| Compound | Space group | Case | experimental value | Theory | Remark | E_vac − E_VBM [eV] |
|---|---|---|---|---|---|---|
| Ga2AlSb3 | Imm2 | (1 0 0) surface, 4.3 Å thick layer | - | HSE | - | 5.35 |
| CdZnSSe | P3m1 | (11-20) surface, 4.0 Å thick layer | - | PBE0@PBE | - | 7.20 |
| LiF | Fm-3m | (110) surface, 10.1 Å film | LiF (Fm-3m): ionisation energy 12 eV (approximate value, top of F 2p valence band) | rSCAN | - | 7.59 |
| PbCdTe2 | R3m | two-dimensional structure, layer number N = 1 | - | PBE0@PBE | doubtful | 6.37 |
| CdHgS2 | Pca2_1 | (1 0 0) surface, 3.6 Å thick layer | - | GGA-PBEsol | - | 5.55 |
| GaAl2NP2 | I-4m2 | (1 0 0) surface, 7.3 Å thick layer | - | LDA | - | 5.18 |
| AlAs | - | (110) film, about 12 Å thick, with Sb for the outermost As | - | HSE06@PBE | - | 5.11 |
| rutile TiO2 | P42/mnm | (001) surface, 5.9 Å film | ionisation energy 7.57 eV (single crystal, (001) face, UPS work function plus XPS valence-band edge) | HSEsol | - | 7.92 |
| WMoTe4 | Cm | two-dimensional structure, layer number N = 1 | - | optB88-vdW | - | 4.20 |
| ScInGa2O6 | P-3m1 | (10-10) surface, 5.7 Å thick layer | - | GGA-PBE | - | 6.70 |
| rock salt SnSe | - | (0 0 1) surface, 12.0 Å thick layer | SnSe (orthorhombic (GeS-type, Pnma)): ionisation energy 4.92 eV ((100) face, XPS secondary cut-off) | LAK | - | 4.19 |
| SnBeS2 | Cm | two-dimensional structure, 2L | - | HSE06@PBE | doubtful | 6.35 |
| GeS | - | two-dimensional structure | - | HSE06@PBE | - | 5.55 |
| MgSnI6 | - | two-dimensional structure | - | LDA | - | 6.61 |
| ZrNF | F-43m | (1 1 0) surface, 7.3 Å thick layer | - | GGA-PBEsol | - | 5.29 |
| Mg3Cd2O5 | Immm | (0 1 0) surface, 8.9 Å thick layer | - | GGA-PBE | - | 5.02 |